Calculated properties

We ran r2SCAN meta-GGA on Ta4Si (Ccce) and found that its volume is 17.2 Å³/atom.
When Si3BN5 (R-3) is calculated with r²SCAN+rVV10, the volume is 10.0 Å³/atom.
We ran r²SCAN+rVV10 on AgZn2InSe4 (P63mc) and found that its volume is 22.5 Å³/atom.
We ran r2SCAN meta-GGA on InRhTiO5 (Cc) and found that its volume is 11.4 Å³/atom.
We ran r²SCAN+rVV10 on Ag2Nb2S5 (Pmc21) and found that its volume is 18.6 Å³/atom.
We ran r2SCAN meta-GGA on Cu3MoO6 (P21/c) and found that its volume is 12.7 Å³/atom.
When Ga3Al2N5 (P63mc) is calculated with r2SCAN meta-GGA, the volume is 11.0 Å³/atom.
We ran r²SCAN+rVV10 on Ru3Bi5 (P21/m) and found that its volume is 26.2 Å³/atom.
We ran r2SCAN meta-GGA on InNbWN4 (Cm) and found that its volume is 12.5 Å³/atom.
When ZnTaN2 (Cmcm) is calculated with r2SCAN meta-GGA, the volume is 12.8 Å³/atom.
When Ni2AlO4 (Fd-3m) is calculated with r2SCAN meta-GGA, the volume is 9.5 Å³/atom.
When CrVF7 (Imma) is calculated with r²SCAN+U+rVV10, the volume is 13.2 Å³/atom.
When CoS (P63/mmc) is measured, the volume is 12.66 Å³/atom (diffraction). We ran r2SCAN meta-GGA on CoS (F-43m) (no spin) and found that its volume is 14.9 Å³/atom.
When NiCoMnMo4B7N7Se2S6Cl6 (P3) is calculated with r²SCAN+rVV10, the volume is 16.4 Å³/atom.
We ran r²SCAN+rVV10 on CuZnCoFeS4 (P2221) and found that its volume is 18.2 Å³/atom.
We ran r²SCAN+rVV10 on Ag2CuPO4 (P21) and found that its volume is 11.9 Å³/atom.